vdW-DF-cx predicts that La$_2$FeAlO$_6$ [No. 148] has a calculated electronic band gap of 0.00 eV. HSE06 predicts that antiperovskite Ca$_3$SnO [No. 221] has a calculated electronic band gap of 0.31 eV. PBEsol predicts that SnGe [P63mc] (+2.4% biaxial strain in the (11-20) plane, other dimensions held) has a calculated electronic band gap of 0.00 eV. LDA gives an isolated sheet of cobalt dioxide a calculated electronic band gap of 0.00 eV. LDA gives an isolated sheet of SnTaS$_2$Te$_2$ a calculated electronic band gap of 0.00 eV. HSE06@PBE gives Bi$_2$STe$_2$ [No. 160] (at a pressure of 3 GPa) a calculated electronic band gap of 0.82 eV. In experiments on Bi2STe2 (R-3m) at ambient pressure, the band gap is 0.22 eV (polycrystal, from the Seebeck coefficient against temperature). PBE0@PBE predicts that LiBeAs [No. 129] (+1% strain applied along the [100] axis) has a calculated electronic band gap of 2.19 eV. PW91 gives cubic zirconia [No. 225] a calculated electronic band gap of 3.35 eV. Experimentally, ZrO2 (Fm-3m) has a band gap of 5.8 eV (cubic fluorite, indirect). PBE+D3(BJ) predicts that WMoS$_2$Se$_2$ [No. 6] has a calculated electronic band gap of 0.75 eV. Experiment gives WMoS2Se2 (alloy, P63/mmc) an optical gap of 1.74 eV (nanostructure, UV-Vis absorbance). PBEsol predicts that tungsten mononitride [No. 194] (+2.25% strain applied along the [1$\bar{1}$00] axis) has a calculated electronic band gap of 0.00 eV. HSE06@PBE predicts that thallium chloride [No. 63] (+1% equibiaxial strain in (100), other strain components zero) has a calculated electronic band gap of 2.97 eV. Experimentally, unstrained TlCl (Pm-3m) has a band gap of 3.22 eV (indirect). GW (G0W0@PBE) predicts that tetragonal barium peroxide [No. 139] has a calculated electronic band gap of 3.92 eV.